Calculated properties

| compound | space group | system | experimental value | theory | remark | result |
|---|---|---|---|---|---|---|
| strontium copper zinc fluoride (SrCuZnF₇) | P2₁/m | - | - | DFT (r2SCAN) | - | calculated band gap 1.77 eV |
| lutetium vanadium oxide (Lu₂VO₅) | Cmcm | - | - | r²SCAN+U | - | volume 12.4 Å³ per atom |
| Ni₃GeS₅ | P1̄ | - | - | r²SCAN+rVV10 | - | density 4.66 g/cm³; energy above competing phases 15 meV/atom; cohesive energy 4.26 eV/atom; states at Fermi level 0.05 per eV per atom |
| palladium scandium sulfide (Pd₃Sc₂S₆) | C2/m | - | - | HSE06 with spin-orbit coupling | - | calculated band gap 0.85 eV |
| hexagonal SnNi₃ | - | - | volume = 12.89 Å³/atom (diffraction) | DFT (r2SCAN) | - | volume 12.5 Å³ per atom |
| aluminum titanium sulfide (Al₂TiS₄) | P4̄m2 | - | - | HSE06+D3 | - | calculated least direct gap 0.88 eV; density 3.10 g/cm³ |
| TiPd₂Zn intermetallic | Fm3̄m | (331) face | - | DFT (PBEsol) | perhaps lowered by a distortion | surface energy 1.81 J/m² |
| Ti₂VAl intermetallic | Cmcm | (010) face | - | DFT (r2SCAN) | - | work function 4.64 eV |